| Compound | Symmetry | Case | Theory | Remark | Result | experiment |
|---|---|---|---|---|---|---|
| Zr(NEtMe)4 adsorbed on bare β-Ga2O3(010) | - | coverage 0.49 per nm², intact | r2SCAN+rVV10 | partly dissociated, with a bond stretched by over 18%; the surface is metastable, as it has a lower form; a bond of the surface opens | adsorbate charge state from Bader charge analysis (net charge, electron gain negative) 0.43 e; vacuum level shift upon adsorption -1.28 eV | - |
| (110)-oriented Si with an otherwise H-saturated surface | - | reaction BH2* + H* → BH* + H2(g) (elimination from an adsorbed fragment; the group's H leaves with the other site's H, and its B atom bonds to that site) at two bonded surface atoms (Si-BH2 and Si-H), in-plane supercell area of 1.25 nm² | r2SCAN+rVV10 | - | final length of the B-Si bond formed in the reaction 1.97 angstrom | - |
| a-GaZnO (Ga:Zn = 5:1) | - | O atom (of those within 4 Å) whose 1s level changes most at an O vacancy (charge +2) | DFT-r2SCAN | such values missed their lab check; a learned potential made the glass; some sites include a lasting rearrangement of the glass | ¹⁷O C_Q magnitude (mean of 7 sites) 4.94 MHz; minimum magnitude of the ¹⁷O quadrupolar coupling constant C_Q over 7 sites 3.42 MHz; ¹⁷O C_Q magnitude (max of 7 sites) 6.36 MHz; ¹⁷O C_Q magnitude std. dev. (1σ, 7 sites) 1.19 MHz | - |
| the reaction cyclo[CCCH2CH2CCCH2CH]* → cyclo[CCCH2CHCCCHCH2]* + H* on Ir(211) | - | - | rev-vdW-DF2 | not checked against measurements | ΔE of reaction with adsorbates at infinite separation -0.24 eV | - |
| titanium monocarbide | Fm-3m, #225 | Ag diffusion via vacancies, C sublattice, paired with V_C, rich limits at the elemental references or the onset of spontaneous vacancy formation, other compounds not considered | RPBE on r2SCAN geometries | the same calculation in r2SCAN missed its lab check; diffusion in real samples may be far faster | diffusion activation energy at the equilibrium vacancy concentration under Ti-rich conditions 2.69 eV; diffusion activation energy at the equilibrium vacancy concentration under C-rich conditions 3.19 eV | - |
| the gas-phase dissociation PtOBr2⁻ → PtBr2 + O⁻ | - | - | ωB97M-V//ωB97X-D3(BJ) | not checked against measurements | ΔE_diss(0 K) 4.81 eV | - |
| gas-phase reaction IrBr2 → IrBr + Br | - | - | a collision-limit estimate on r2SCAN-D4//PBE0-D3(BJ) | not checked against measurements; spin-orbit coupling is treated only roughly | log10 of the upper limit to the high-pressure-limit rate constant (s⁻¹) at 200 °C -23.1; log10 of the upper limit to the high-pressure-limit rate constant (s⁻¹) at 300 °C -16.1; log10 of the upper limit to the high-pressure-limit rate constant (s⁻¹) at 400 °C -11.2 | - |
| amorphous InGaZnO4 with 6.9 OH per nm² | - | Al atom (bonded to 3 Cl, and to O of the surface) of intact adsorbed AlCl3, coverage 0.86 per nm² | r2SCAN+rVV10 | one small patch, and a learned potential made the glass; the surface is metastable, as it has a lower form; a bond of the surface opens | shortest Al–Cl bond length 2.14 angstrom; maximum bond distance r_max(Al–Cl) 2.21 angstrom; Al–O bond length to the surface 1.74 angstrom; vertical position with respect to the top non-H surface atom prior to adsorption 1.0 angstrom | - |
| reaction of adsorbed SiF with adsorbed H to give adsorbed HF and adsorbed Si on the Si-terminated (10-12) surface of TaSi2 | - | - | harmonic transition-state theory on RPBE//rev-vdW-DF2 | - | log10 of the site-normalized forward rate constant in s⁻¹ at unit coverages, 200 °C -9.0; log10 of the site-normalized forward rate constant in s⁻¹ at unit coverages, 300 °C -5.1; log10 of the site-normalized forward rate constant in s⁻¹ at unit coverages, 400 °C -2.4; log10 of the reverse rate coefficient in s⁻¹ per surface site at 300 °C, for unit coverages of the reacting species 5.0 | - |
| the gas-phase ion-pair formation e⁻ + WCl(OH) → WCl⁺ + OH⁻ + e⁻ | - | - | CCSD(T)//ωB97X-D3(BJ) | not checked against measurements; a ground state's spin is unsure | thermochemical threshold E_th(0 K) 11.24 eV | - |
| the reaction ScCp3(g) + 63/5 Al(CH3)2Cl(g) → Al3Sc(s) + 33/10 AlCp(g) + 63/10 Al(CH3)Cl2(g) + 3/2 H2(g) + 87/5 CH3(g) | - | - | ωB97M-V with measured sublimation enthalpies and rev-vdW-DF2's formation energy of the solid | this method missed its lab check | enthalpy of reaction at 298 K 36.04 eV | - |
| reaction Co(tmeda)Cl2* → CoCl2* + tmeda* on Co(0001) | - | tmeda: tetramethylethylenediamine | RPBE//rev-vdW-DF2 | a lower path, on which other bonds change too, may exist; the barrier may be far too high, as the path may not begin at the reactant's lowest pose; it probably has a faster way to split; only an estimate, as no saddle converged | energy of the activated complex relative to the reactant in the gas phase 1.50 eV | - |
| Cu2O(100) with 5.6 bridging OH/nm² (model of native copper oxide) | - | reaction [C4H9O3P]H* + Hf(NMe2)4 → [C4H9O3P]Hf(NMe2)3* + HNMe2 (Hf(NMe2)4 = tetrakis(dimethylamido)hafnium) at a full inhibitor layer of butylphosphonic acid (bound by BuPO3H2 + OH* → PC4H10O3* + H2O; 5.6 per nm²), less one molecule per cell,, A = 1.43 nm², P = 10 Pa | transition-state theory on HSE06-D3(BJ)//r2SCAN+rVV10 | not checked against measurements; a higher saddle may lie on the way; a surface atom is drawn up, over an unknown barrier; from a constrained structure, not a true saddle; includes a rearrangement of the surface; the reference layer relaxed to a lower form; the top may be a constrained point on the way into the layer; with estimated vibrations | activation energy for reaction out of the adsorbed state from the Arrhenius equation at 250 °C 2.87 eV; base-10 logarithm of the unimolecular rate constant from the adsorbed state in s⁻¹ at 250 °C -17.7; log10 of the reactive sticking coefficient at 250 °C -30.9 | - |
| amorphous In-Ga-Zn oxide (In:Ga:Zn = 4:1:1) | - | O atom (bonded to 3 In and 1 Ga; 3.53 Å from the defect) at interstitial H (charge -1; as a hydroxyl; nearest metals Zn at 2.5 Å, In at 2.8 Å, In at 2.8 Å, Ga at 3.0 Å and Ga at 3.1 Å) | DFT-r2SCAN | not checked against measurements; a learned potential made the glass; it may ionize in a larger cell; metals trap two of the electrons, and in HSE06 such forms are almost never as stable as charge +1; without the cell's charged background, about 0.2 eV higher per unit of positive charge; with the core hole its sign may differ | initial-state contribution to the O 1s binding energy shift from the average over O atoms in the defect-free film 0.08 eV; initial-state oxygen 1s core-electron binding energy minus that of the same atom without the defect -0.12 eV | - |
| SiCl4 on alpha-cristobalite SiO2(101) bearing 4.9 surface F per nm² | - | associative (non-dissociative) adsorption at 0.61 nm⁻² | CCSD(T)-corrected RPA+rSE//r2SCAN+rVV10 | not checked against measurements | adsorbate binding energy E_b (more negative = stronger binding) -0.31 eV | - |
| vacant O site near the interface of SiO2 on the (001) surface of Si0.75Ge0.25 strained to Si | - | 0.9 Å into the Si0.75Ge0.25 from interface 1, total charge 0, reaction: Si-Si + H2O → Si-OH + H-Si | RPBE + transition-state theory with a kT/h prefactor | one path at one site in one model; not checked against measurements | order of magnitude, log10(k/s⁻¹), of the forward rate with zero-point vibrational energy correction at 125 °C 0.9; order of magnitude, log10(k/s⁻¹), of the forward rate with zero-point vibrational energy correction at 400 °C 6.1; log10 of the ZPE-corrected reverse rate constant in s⁻¹ at 125 °C -4.7; log10 of the ZPE-corrected reverse rate constant in s⁻¹ at 400 °C 2.7 | - |
| gas-phase dissociation SnO(OH)⁺ (rearranged) → SnO + OH⁺ | - | - | ωB97M-V//ωB97X-D3(BJ) | not checked against measurements | ΔE_diss(0 K) 6.24 eV | - |
| STHs (O-O peroxide defect, q = +2) in a-In-Ga-O (In/Ga = 1/2) | - | charge +2, as a peroxide ion, with O bonded to Ga at 1.95 Å, Ga at 2.00 Å, and O bonded to Ga at 2.04 Å, In at 2.20 Å | DFT-r2SCAN | a learned potential made the glass | internuclear separation of the bonded O–O pair 1.468 angstrom; ω_max of the defect (harmonic, host fixed) 887 1/cm; mean Bader charge on those oxygen atoms -0.71 e | - |
| B1 magnesia | - | substitutional Se on the O site (Se_O) | r2SCAN with HSE06 band edges | - | ZPL energy for electron capture by the +1 charge state 5.24 eV; relaxation energy for electron capture in charge state +1 0.85 eV; average phonon energy for electron capture in charge state +1 72 meV; lower limit on the Huang–Rhys factor for electron capture by a center of charge +1 11.8; classical CC-diagram barrier to nonradiative electron trapping by a defect of charge +1 5.69 eV; emission linewidth at 300 K for electron capture by the +1 charge state 0.62 eV | - |
| the gas-phase reaction Si(CH3)3(OCH3) + Si(OH)3(Si(OH)3) → Si(CH3)3(Si(OH)3) + Si(OH)3(OCH3) | - | second reactant: a molecular model of an oxygen vacancy, which is an Si-Si bond; surface modeled: silica | ωB97X-D3(BJ) | - | ΔS‡(298 K, 1 bar) relative to separated reactants on the singlet surface -231.0 J/(mol K); ZPE correction to the singlet barrier height measured from the isolated reactants 13.2 kJ mol⁻¹ | - |
| aqueous [YF2(OH)(H2O)4] | - | capped octahedral, singlet | ωB97M-V/SMD//B3LYP-D4 with no outer waters | - | WBO(Y–F) 0.56; WBI(Y–OH) 0.59; Y–O_w Wiberg bond index (min) 0.24; maximum Y–OH₂ Wiberg bond index 0.26 | - |
| the aqueous cleavage of the Ti-N bond of Ti(OH)3-NHTi(OH)3 (a cluster model of the oxidised surface of a nitride of Ti) by water (helped by NH3) | - | 3 further explicit waters, etchant at 1 mol/L, hydrolysis | B3LYP-D4/C-PCM | this method missed its lab check; the metal has fewer neighbors than in many solids, so may react far more easily than its film; the metal may hold too few waters; ωB97M-V's barriers on metals are below measured ones; forms with a further bridge, which can be much lower, were left out | rise in G at 25 °C evaluated between the same two points as the ωB97M-V barrier 33.7 kJ mol⁻¹ | - |
| CH3(ads) on Mo(110) precovered with cyclopentadienyl (Cp) groups at 2.3 per nm² | - | in-plane cell area 1.75 nm² | rev-vdW-DF2 | - | d_min(C–Mo), adsorbate C to surface Mo 2.30 angstrom; max. C-H bond length (adsorbate) 1.13 angstrom | - |
| hexagonal close-packed rhenium | - | - | DFT-r2SCAN | the lattice has imaginary phonons at 295 K in one or more functionals | lattice parameter along the a axis 2.758 angstrom; unit-cell edge length c 4.462 angstrom | a = 2.761 Å (hcp, 300 K) |
| organosilicate glass (SiCOH) with CH3/Si = 2/3 (Si27C18O45H54 model) | - | reaction Si-CH3 + HCl → Si-Cl + CH4 of one molecule with one Si-CH3 bond, one site picked for a low-lying product, d(Si–C) = 1.85 Å, attacked Si bound to 3 O + 1 C, leaving C to 3 H + 1 Si, ∠Si–C–X = 111°, 111°, 111° | rev-vdW-DF2 on r2SCAN+rVV10 geometries | barely checked against measurements; the glass is a bond-switching model; probably about 0.2 eV too low, to judge by coupled cluster on molecules | E_TS (vs. free gas + empty glass) 1.67 eV; activation energy E_a from the lowest-energy pre-reaction state at the bond 1.89 eV | - |
| a-Al2O3 slab with 7.2 surface OH per nm² | - | inhibitor layer of 1,2-ethanedithiol (bound by ethanedithiol + OH* → C2H5S2* + H2O), A = 1.11 nm² per cell | optB88-vdW//r2SCAN+rVV10 | r2SCAN+rVV10 missed its lab check on layers' densities and losses; one patch of a glass that a learned potential made; the full layer is unfavourable at 200 °C and 100 Pa; the slab has a lower form | incremental reaction energy per molecule from 1.8 to 2.7 molecules per nm² 0.09 eV; incremental reaction energy per molecule from 2.7 to 3.6 molecules per nm² 0.47 eV | - |
| P substituting for Si at the (131) twin boundary in C54 TiSi2 | - | 1.37 solute atoms per nm², with a the shortest axis and c the longest | RPBE | not checked against measurements | segregation energy at the most favourable site relative to the corresponding bulk TiSi2 site, negative if bound -0.10 eV | - |
| hydrogen interstitial impurity at the Σ3 (111)[1-10] symmetric tilt grain boundary of CsCl-type RuAl | - | most stable site, solute coverage of 1 atom per 0.62 nm² | DFT-r2SCAN | - | r_min(H–Ru) measured from the solute 1.68 angstrom; r_min(H–Al) measured from the solute 1.90 angstrom; Bader partial charge of the H impurity atom -0.52 e; Voronoi polyhedral volume of the H solute atom 7.8 Å³ | - |
| bixbyite In2O3 | Ia-3 | Fe on In's site, in its lowest form at each charge | DFT-HSE06 | the supercell may bias an open shell's anisotropy; not checked against measurements | hydrostatic strain-induced shift in formation energy for charge state q = +2 at ΔV/V = -1.5%, with E_F at the valence band maximum -143 meV; hydrostatic strain-induced shift in formation energy for charge state q = +2 at ΔV/V = +1.5%, with E_F at the valence band maximum 132 meV; E_f(ε) − E_f(0) for charge state q = +2 with E_F at the VBM, biaxial strain ε = -2% in the (001) plane, most favorable orientation -134 meV; E_f(ε) − E_f(0) for charge state q = +2 with E_F at the VBM, biaxial strain ε = +2% in the (001) plane, most favorable orientation 226 meV; ΔE_form (-1% strain, uniaxial stress ∥ [110], q = +2, E_F at VBM, most stable orientation) -50 meV; ΔE_form (+1% strain, uniaxial stress ∥ [110], q = +2, E_F at VBM, most stable orientation) 8 meV | - |
| Rh(211) with adsorbed cyclo-CH2CH2CH2CH2CH | - | - | rev-vdW-DF2 | - | sum of net atomic Bader charges over the adsorbate -0.04 e; ΔΦ_ads at an area of 1.07 nm² per adsorbate -0.83 eV; highest unscaled harmonic adsorbate frequency ω_max 3002 1/cm | - |
| the reaction Ru(C6H6)(chd)(g) + SiH3CH3(g) → RuSi(s) + 13/6 C6H6(g) + 7/2 H2(g) | - | chd: 1,3-cyclohexadiene | optB88-vdW//rev-vdW-DF2 | this method missed its lab check, putting depositions too far uphill | electronic reaction energy ΔE_r -1.52 eV; ΔG at 200 °C with each gas at 1 bar -4.03 eV; ΔG at 300 °C with each gas at 1 bar -4.46 eV; ΔG at 400 °C with each gas at 1 bar -4.90 eV | - |
| Cu2Al3 | P-3m1, #164 | relaxed using the r2SCAN functional | HSE06 + Boltzmann transport with a constant relaxation time | the same calculation in r2SCAN missed its lab check on Hall coefficients for a constant mean free path | ordinary R_H at 295 K (H ∥ a, low-field limit, negative if electron-like) 2.02 ×10⁻¹⁰ m³/C; ordinary Hall resistivity per unit field ρ_H/B at 295 K for weak B along c (negative for electron-like conduction) 1.63 ×10⁻¹⁰ m³/C; ordinary ⟨R_H⟩ (295 K, B → 0, orientation average) 1.89 ×10⁻¹⁰ m³/C | - |